Simulation summary

beta-germanium nitride in P6_3/m by PBEsol => static ε_r 10.2; vs experiment: Ge3N4 (amorphous): static permittivity 8 (CVD film)
KNa8In4 in I4/mmm by r2SCAN, harmonic => min. optical phonon freq. at Γ (DFT-r2SCAN, neg. if imag.) 31 cm-1, largest vibrational wavenumber at the Brillouin-zone centre (r2SCAN, LO shift omitted) 172 cm-1, lowest phonon frequency at cell-doubling wave vectors from r2SCAN (negative values denote imaginary modes) 22 cm-1, phonon ω_min (r2SCAN, negative if imaginary, else 0) 0 cm-1, r²SCAN maximum phonon frequency ω_max 181 cm-1, centre of gravity of the r²SCAN vibrational density of states 98 cm-1
Cd1 Cu2 Ge1 Te4 in I-42m by r2SCAN+rVV10 => lattice thermal conductivity κ_a at 300 K from r2SCAN BTE calculations 5.54 W/(m K), κ_L along b at 300 K (r2SCAN, phonon BTE) 5.54 W/(m K), lattice thermal conductivity along [001] at 300 K obtained by solving the BTE with r2SCAN force constants 4.33 W/(m K), Λ_50 at 300 K (phonon BTE, r2SCAN) 100.5 nm, κ_L (avg., isotopically pure, 300 K, r2SCAN-BTE) 5.21 W/(m K), 4ph share of heat-carrying phonon scattering at T = 300 K in vdW-corrected r2SCAN 18 %
Cd1 Hg1 Se1 Te1 in R3m by HSE06 with spin-orbit coupling => difference between the direct and fundamental band gaps (HSE06+SOC) 0.00 eV, HSE06 band gap reduction due to spin-orbit coupling 0.30 eV
Mg2SnGeN4 in I-42m by r²SCAN => mean atomic volume 12.7 Å³/atom
HoCrO4Br in P-1 by r2SCAN+U => modulus of rigidity (G) 27 GPa, E-modulus 71 GPa
C1 Ho2 N2 O2 in P-3m1 by BSE on r2SCAN => linear dichroism at the C 1s absorption edge 21.40 Mb, BSE depth of the lowest-energy C K-edge XAS peak below the CBM 3.1 eV
Ba(O2)2 (barium superoxide) in C2/c, (100) face by r²SCAN => work function 4.45 eV
Hf2Se (dihafnium selenide) in P6_3/mmc by optB86b-vdW => mean atomic volume 20.6 Å³/atom
B4 Ga3 O12 Y1 in R32, temperature: 300 by PET-MAD, anharmonic (SCPH), on a structure that the potential relaxed and DFT didn't => static ω_min in the supercell (SCPH, ML potential, T = 300 K) 50 cm-1, static ω of the softest cell-doubling phonon (T = 300 K, SCPH, ML potential) 59 cm-1, static frequency of the lowest Γ-point optical phonon, if polar, at 300 K from SCPH with a machine-learned potential 50 cm-1, anharmonicity measure σ including zero-point motion at 300 K from SCPH with a machine-learned potential 0.22, vibrational free energy at 300 K from SCPH with a machine-learned potential 80.6 meV/atom, SCPH stabilisation temperature with a machine-learned force field 0.0 K
Cu1 F1 Sr1 Te1 in P4/nmm by r2SCAN+rVV10 => calculated electronic band gap 1.80 eV
F1 Nb4 O5 Rb1 in P4/mmm by r²SCAN => root mean square Fermi velocity 4.38 10⁵ m/s
Ga1 O6 Y3 in Cmc2_1 by r²SCAN => bulk modulus K 150 GPa
In8 Mg2 Ni1 in P4/mmm by r²SCAN => volumetric mass density 6.80 g/cm³, energy relative to the most stable decomposition products 36 meV/atom, crystal binding energy relative to isolated atoms 2.56 eV per atom, density of states at the Fermi level 0.41 per eV per atom
Al2 Pd5 Y1 in I4/mmm by r²SCAN => width of the hyperbolic energy window 0.00 eV, chroma C* 3.8, CIELAB lightness 74, colour coordinate a* 0.00, color coordinate b* -4, smallest principal value of ħω_p 3.23 eV
Mg1 O5 Zn4 in Cmc2_1 by r²SCAN (remark: without LO-TO splitting) => highest-frequency Γ mode without LO–TO splitting 591 cm-1
Al1 Na2 O4 Rh1 in C2/m by r2SCAN, harmonic => min. optical phonon freq. at Γ (DFT-r2SCAN, neg. if imag.) 188 cm-1, largest vibrational wavenumber at the Brillouin-zone centre (r2SCAN, LO shift omitted) 608 cm-1, lowest phonon frequency at cell-doubling wave vectors from r2SCAN (negative values denote imaginary modes) 87 cm-1, phonon ω_min (r2SCAN, negative if imaginary, else 0) 0 cm-1, r²SCAN maximum phonon frequency ω_max 710 cm-1, centre of gravity of the r²SCAN vibrational density of states 382 cm-1
As1 Ga1 In1 P1 in R3m by HSE06 => mean atomic volume 24.3 Å³/atom
Cu1 Ga1 Mn1 Se3 in Cc by r²SCAN => max. atomic moment 4.23 Bohr magnetons, μ_0M 0.00 T, ferromagnetic stabilization energy relative to the lowest competing magnetic order -47 meV per magnetic atom
Al4 Cd1 Mn1 S8 in P-4 by r2SCAN+rVV10 => max. atomic moment 4.23 Bohr magnetons, μ_0M 0.00 T, ferromagnetic stabilization energy relative to the lowest competing magnetic order -3 meV per magnetic atom
Al2 As1 P1 in P-4m2 by r²SCAN => lattice thermal conductivity κ_a at 300 K from r2SCAN BTE calculations 69.50 W/(m K), κ_L along b at 300 K (r2SCAN, phonon BTE) 69.50 W/(m K), lattice thermal conductivity along [001] at 300 K obtained by solving the BTE with r2SCAN force constants 54.16 W/(m K), Λ_50 at 300 K (phonon BTE, r2SCAN) 437.4 nm, κ_L (avg., isotopically pure, 300 K, r2SCAN-BTE) 64.38 W/(m K), Γ_4ph/Γ_total of heat-carrying phonons at 300 K (r2SCAN, BTE) 7.6 %
Th2S3-type titanium(III) oxide by r²SCAN => volumetric mass density 5.30 g/cm³, energy relative to the most stable decomposition products -20 meV/atom, crystal binding energy relative to isolated atoms 6.74 eV per atom; vs experiment: Ti2O3 (R-3c): cohesive energy 6.666 eV per atom; Ti2O3 (trigonal, R-3c): density 4.6 g/cm³
Al3 Cu1 Sc2 in R-3m by PBEsol => volumetric mass density 3.86 g/cm³, energy relative to the most stable decomposition products -4 meV/atom, density of states at the Fermi level 0.76 per eV per atom
Dy3 Ga1 O6 in Cmc2_1 by r2SCAN0 (remark: 4f levels left out) => calculated electronic band gap 6.54 eV
Ba3Ru2O7 in I4/mmm by r²SCAN => mean atomic volume 14.4 Å³/atom
HfTe3 (hafnium tritelluride) in P2_1/m by r2SCAN+rVV10 => volumetric mass density 8.00 g/cm³, energy relative to the most stable decomposition products 13 meV/atom, crystal binding energy relative to isolated atoms 4.28 eV per atom, density of states at the Fermi level 0.30 per eV per atom
Cr1 La2 O6 in C2/c by HSE06 => calculated electronic band gap 3.29 eV; vs experiment: band gap 2.39 eV (powder, diffuse reflectance absorption edge)
thortveitite-type magnesium pyroarsenate by r2SCANh => magnetic moment per atom 0.00 μB per atom
Ge2 Li1 Te3 in Pnma by r2SCAN+rVV10 => bulk modulus K 28 GPa
In2 Sn1 Te1 in I-42d by Boltzmann equation in the hybrid HSE06 => fractional contribution of the wave-like channel to κ_ph at T = 300 K (BTE, HSE06 force constants) 2.37 %, mode-averaged relative phonon linewidth ⟨Γ/ω⟩ (HSE06 + BTE, 300 K) 1.84 %
B3 Ba3 Cl1 O9 Pb2 in C222_1 by HSE06 => calculated electronic band gap 4.41 eV
Ti3Mn in Fm-3m, double counting: fixed, bands: r2scan, kelvin: 600 by r2SCAN+DMFT at 600 K with a fixed double counting => resistivity change with the assumed scattering rate scaled by 0.1 80 %